Lattice constant a: calculated and measured

Gd3Ag2Al7 (R-3m). Calculations give 5.593 Å with PBE+U. Experiment gives 5.567 Å (diffraction).

LiPt (P-6m2). Calculations give 2.718 Å with PBEsol and 2.756 Å with PBE. Measurements give 2.728 Å (diffraction).

α-NaS (P-62m). Calculations give 7.549 Å with r2SCAN, 7.594 Å with PBEsol and 7.671 Å with PBE. In the lab it is 7.629 Å (α, Na2O2 type, X-ray diffraction).

TaO2 (I41/a). Calculations give 13.76 Å with HSE06 and 13.75 Å with r2SCAN. In the lab it is 13.32 Å (diffraction).

WC-type MoN. Calculations give 2.845 Å with PBE+D3(BJ), 2.844 Å with PBEsol and 2.873 Å with PBE. Measurements give 2.87 Å (Bh) and 2.86 Å (WC type).

pyrochlore Er2V2O7. Calculations give 10.06 Å with PBE+U. Measurements give 9.992 Å (X-ray diffraction).

BaNpO3 (Pm-3m). Calculations give 4.366 Å with PBEsol. Experiment gives 4.384 Å and 4.357 Å (cubic perovskite).

Ta4FeP (P4/mcc). Calculations give 6.059 Å with PBEsol, 6.11 Å with PBE and 6.076 Å with r2SCAN. Experiment gives 6.101 Å (Nb4CoSi type, X-ray diffraction).